Computed values

DD-RSH-CAM run on ZnAlNO in Pmc21 finished: theoretical band-gap energy = 4.52 eV
r²SCAN+rVV10 run on Ir3P3I5Cl in P31m (remark: doubtful: it includes the strain energy of another functional's geometry) finished: formation energy per atom = -0.50 eV/atom
r2SCAN run on RbSc2Cl7 (rubidium scandium chloride) in Cmmm finished: average volume per atom = 26.4 A^3/atom
r2SCAN run on GaAsS4 in I-4 (remark: doubtful: two programs disagree under PBEsol) finished: mean bond length between the Ga site and its 4 nearest neighbours = 2.289 Å
rVV10 run on TiSe3 in Cmcm finished: D(E) averaged from about 0.2 eV below to about 0.2 eV above EF = 0.200 states/eV per atom
r²SCAN+rVV10 run on Zn2HgSeTe2 in Cm (remark: doubtful: it includes the strain energy of another functional's geometry) finished: formation energy per atom = -0.46 eV/atom
r²SCAN+rVV10 run on Ge2In2Te5 in P-3m1 finished: formation energy per atom = -0.23 eV/atom
r2SCAN run on Na2PbCdCl6 (sodium lead cadmium chloride) in R3, +0.5% uniaxial strain along [1-100] finished: theoretical smallest valence-to-conduction band gap at the same k-point = 4.213 eV
SOGGA11 run on GeS2 in P42/mnm finished: average volume per atom = 20.6 A^3/atom [expt.: GeS2 (I-42d): volume = 22.88 Å³/atom (diffraction)]
HSE06 run on Sr3YO (strontium yttrium oxide) in Pm-3m finished: lowest optical-branch frequency at the BZ center (negative for an imaginary mode) = -90.93 cm⁻¹
r2SCAN run on Cs4I3F in Pm-3m (remark: doubtful: the cell and its end members may not have kept one structure) finished: formation energy referenced to the Fm-3m phases of CsF and CsI = 145.8 meV atom⁻¹
LDA run on Sc6N3SO2 in C2/m (remark: doubtful: it includes the strain energy of another functional's geometry) finished: formation energy referenced to the R-3m phases of Sc2NO and Sc2NS = 82.85 meV atom⁻¹
PBEsol run on Nb in Im-3m, -1% biaxial strain in the (001) plane finished: product of resistivity and electron mean free path in the ab plane = 3.774 10⁻¹⁶ Ω m², ρ0λ along c = 3.844 10⁻¹⁶ Ω m², strain energy Es = 2.955 meV atom⁻¹, avg. in-plane stress (+ = tension) = -2.706 GPa
PBEsol run on LiO (lithium oxide) in P-6m2, at 8 GPa finished: lowest optical-branch frequency at the BZ center (negative for an imaginary mode) = 252.4 cm⁻¹, in-plane (⊥ c) lattice thermal conductivity at 300 K = 10.59 W/(m·K)
LDA run on Au3SF2 in Immm, +2.4% uniaxial strain along [100] finished: D(E) averaged from about 0.2 eV below to about 0.2 eV above EF = 0.256 states/eV per atom
PBE0 run on Au2CaSiTe4 in I-42m finished: theoretical smallest valence-to-conduction band gap at the same k-point = 1.780 eV
DSH run on YAl2B2N5 in Imm2 finished: theoretical band-gap energy = 2.52 eV
r2SCAN run on Au-Ag-Sn compound Au4AgSn3 in Pmm2 finished: theoretical band-gap energy = 0.00 eV
DD-RSH-CAM run on CsRbS2 (cesium rubidium sulfide) in Pmc21 finished: theoretical band-gap energy = 4.10 eV
revPBE0+SOC run on TlNaCdSnS4 in I-4 finished: theoretical smallest valence-to-conduction band gap at the same k-point = 3.978 eV
PBEsol+D3(BJ) run on Li2AlH5 (lithium aluminum hydride) in P4/mmm finished: electron effective mass m* = 0.66 m_0
vdW-DF3-opt1 run on PbCdSnS3 (lead cadmium tin sulfide) in P3m1 finished: average volume per atom = 23.2 A^3/atom
r2SCAN run on Sn2GeSi in Pmm2, at 0.5 GPa finished: cell parameter a = 4.230 Å, b-axis length = 4.283 Å, c lattice constant = 6.098 Å, calculated density = 5.082 g/cm³, mean distance to the closest neighbouring atom = 2.551 Å, minimum first-shell coordination distance d_min of Si = 2.483 Å
HSE06 run on CsRb2TcO4 (cesium rubidium technetium oxide) in I-4 (remark: doubtful: two programs disagree under PBEsol) finished: formation energy per atom = -1.51 eV/atom
MGGAC run on In3AlP2As2 in P3m1, -3% uniaxial strain along [1-100] finished: theoretical band-gap energy = 1.51 eV
DD-PBE0 run on Li-Zr-Pt-Ga compound LiZrPtGa in F-43m, +4.5% biaxial strain in the (001) plane, other dimensions held finished: theoretical smallest valence-to-conduction band gap at the same k-point = 1.728 eV
r2SCAN run on Sr3V2O8 in R-3m, -1.5% biaxial strain in the (10-10) plane finished: average volume per atom = 13.8 A^3/atom [expt.: unstrained Sr3V2O8 (R-3m): volume = 14.10 Å³/atom (diffraction)]
r2SCAN run on RbKCd2Cl4Br2 in I4/mmm finished: formation energy per atom = -1.65 eV/atom
HSE06 run on CuAgWS4 in I222 (remark: doubtful: it includes the strain energy of another functional's geometry) finished: formation energy referenced to the I-42m phases of Cu2WS4 and Ag2WS4 = -4.340 meV atom⁻¹
rigid-ion Morse (force field) run on MgZn2O3 (magnesium zinc oxide) in I-4m2, +2% biaxial strain in the (001) plane finished: average volume per atom = 11.9 A^3/atom
PET-MAD-S 1.6 (machine-learned potential) run on ZrVN2 (zirconium vanadium nitride) in P-6 finished: incompressibility = 240 GPa
r²SCAN+SOC run on Ti-Ir-Ag-Cu compound TiIrAgCu in F-43m, on the lattice of TiIrPdCu finished: D(E) averaged from about 0.2 eV below to about 0.2 eV above EF = 0.594 states/eV per atom, average Fermi velocity = 4.125 10⁵ m/s